Compound & Symmetry & Case & measured & Theory & Remark & Volume [Å³/atom] \\
\hline
Hf2Zr2Pt3Au & Pmm2 & - & - & PET-MAD-S 1.6 (machine-learned potential) & - & 19 \\
USn & R-3m & - & - & HSE06 & doubtful: it relaxed to a cell whose proportions differ from the given one's by over 8% & 26 \\
Al$_{10}$Co$_{3}$NiTi$_{2}$ & Amm2 & - & - & HSE06 & - & 13 \\
Hg$_{2}$S$_{3}$Sn$_{2}$Te & R3m & - & - & PET-MAD-S 1.6 (machine-learned potential) & - & 33 \\
Al7PSb6 & I-4m2 & +1% uniaxial strain along [100] & - & PBEsol & - & 28 \\
HfSe$_{10}$Zr & Amm2 & -2.4% biaxial strain parallel to (001) & - & HSE06+D3(BJ) & - & 24 \\
LuAsO3 & R3m & - & - & MACE-MPA-0 (machine-learned potential) & - & 17 \\
lead(II) sulfite (PbSO$_{3}$) & P2$_{1}$/m & - & volume 14.77 Å³/atom (diffraction) & PBEsol & - & 14 \\
Ga$_{2}$In$_{2}$STe$_{5}$ & Cm & - & - & SevenNet-l3i5 (machine-learned potential) & - & 34 \\
C$_{10}$H$_{5}$ClO$_{3}$ & P$\bar{1}$ & under an applied pressure of 2 GPa & C10H5ClO3 (P-1) at ambient pressure: volume 10.95 Å³/atom (100 K, diffraction) & r2SCAN+D3(BJ) & - & 10 \\
Mg$_{2}$O$_{4}$Pt & Cmmm & - & - & MACE-MPA-0 (machine-learned potential) & - & 12 \\
Co$_{3}$RhTi$_{4}$ & P4/mmm & - & - & MACE-MPA-0 (machine-learned potential) & - & 14 \\